formula  space group  case  theory  remark  highest zone-center phonon frequency [cm-1]  experimental value
AgPd₂Sr₂  Immm  strained +1.5% in shear between [010] and [100]  r²SCAN  without LO-TO splitting  158  -
Al₄NPAs₂  P4̄2m  +2% equibiaxial strain in (001)  PET-MAD-S 1.6 (machine-learned potential)  without LO-TO splitting  489  -
LaCuAs  P63/mmc  on the lattice of LaAgAs  HISS  without LO-TO splitting  155  -
La2Ni2GaAs  P-6m2  -  PBEsol  without LO-TO splitting  236  -
Mn₂GeTe₄  I4̄2m  -  SevenNet-l3i5 (machine-learned potential)  doubtful: it relaxed to a cell whose proportions differ from the given one's by over 8%; without LO-TO splitting  221  -
KBrCl2  R-3m  on the lattice of RbBrCl2  PBEsol  without LO-TO splitting  273  -
Pd₅V  Cmmm  -  PBEsol  without LO-TO splitting  230  -
GaPO4  F-43m  -  r²SCAN+D3(BJ)  without LO-TO splitting  1196  -
CuRuTa₂  Cmmm  -  PBEsol  without LO-TO splitting  222  -
InPdRuCd  F4̄3m  -  PET-OMat-S (machine-learned potential)  without LO-TO splitting  173  -
wolframite-type TaInO₄  -  strained +6.75% in shear between [100] and [010]  PBEsol  without LO-TO splitting  810  unstrained TaInO4 (P2/c): highest zone-centre phonon 829 cm⁻¹ (powder, Raman scattering)
TaKN₂  I4̄2d  -  PET-MAD-S 1.6+D3(BJ) (machine-learned potential)  without LO-TO splitting  939  -